Calculated properties

Ge$_4$Si in C2/m, (100) surface, 5.7 Å layer with hydrogen surface passivation; HSE06@PBE; theoretical minimum direct energy gap: 2.500 eV; vs experiment: Si0.2Ge0.8 (hexagonal (lonsdaleite, 2H) random alloy, P63/mmc): band gap = 0.57 eV (nanostructure, 4 K, photoluminescence)
TaLaBa$_2$O$_6$ in C2/m, (010) surface, 6.1 Å slab; PBEsol; theoretical minimum direct energy gap: 2.367 eV
BiCdS$_2$Br in C2/m; HSE03; theoretical minimum direct energy gap: 2.362 eV
ZnCdSe$_2$ in Cm, (010) surface, 6.2 Å slab; HSE06; theoretical minimum direct energy gap: 2.923 eV; vs experiment: bulk ZnCdSe2 (alloy, F-43m): band gap = 2.1 eV (experimental value quoted from Adachi's 2009 compilation)
TiZrP2Cl2 in Pm, monoclinic, 2D sheet, 2 layers; HSE06; theoretical minimum direct energy gap: 1.895 eV
AlGa$_2$As$_3$ in Imm2, (010) surface, 6.1 Å slab; HSE06@PBE; theoretical minimum direct energy gap: 1.463 eV
Mg3STe2 in P-3m1, (11-20) surface, 8.0 Å film; HSE06; theoretical minimum direct energy gap: 1.874 eV
calcium molybdate, thin film exposing the (001) face, ~8 Å thick, outermost O replaced by S; PBEsol; theoretical minimum direct energy gap: 1.658 eV
BiCoTi in F$\bar{4}$3m, (110) surface, 4.2 Å slab; LDA (remark: doubtful: the gap is so narrow that the bands may be crossed or inverted); theoretical minimum direct energy gap: 0.372 eV
GeBi$_2$Te$_4$ in R3m, 2D form, 1-layer; HSE06; theoretical minimum direct energy gap: 0.900 eV; vs experiment: bulk GeBi2Te4 (R-3m): band gap = 0.2 eV
Ga$_2$NAs, thin film exposing the (11$\bar{2}$0) face, ≈7-Å-thick layer with the outermost As substituted by Sb, indices in the ordered crystal's lattice basis; WC; theoretical minimum direct energy gap: 0.575 eV
ZnCdMgTe$_3$ in P6$_3$mc; HSE06@PBE; theoretical minimum direct energy gap: 1.805 eV